Q: What does rVV10 give for Zr2SiPTe2 (P-4m2)?
A: The electronic DOS in a window of about ±0.2 eV centered on the Fermi energy is 0.255 states/eV per atom, the polycrystalline shear modulus in the Voigt-Reuss-Hill approximation is 31.89 GPa, the E_Hill is 78.74 GPa, the elastic stiffness constant C11 is 150.6 GPa, the elastic stiffness constant C12 is 27.61 GPa and the elastic stiffness constant C13 is 23.98 GPa.

Q: What does hybrid DFT (HSE06) give for potassium copper niobium sulfide (KCu2NbS4) (Ama2, #40)?
A: The unit cell dimension a is 7.579 Å, the b-axis lattice constant is 18.63 Å, the cell parameter along the c axis is 5.557 Å, the density is 3.279 g/cm^3, the mean nearest-neighbour distance is 2.445 Å and the average distance between K and its 19 nearest neighbours is 3.957 Å.
Measurements on it find a = 7.45, b = 18.46 Å (295 K, Weissenberg X-ray photographs, on the paper's own axes).

Task: estimate the rVV10 result for BiSb3STe5 (Pm, #6) ([001] axis strained uniaxially by +2.4%).
Answer: volume per atom 33.6 A^3/atom

Task: estimate the HSE06+BSE result for ordered Mg0.75Zn0.25O (R-3m, #166) ([1-100] axis strained uniaxially by -1.6%).
Answer: exciton binding energy (lowest direct state) 0.586 eV and n_BSE(589 nm) 1.894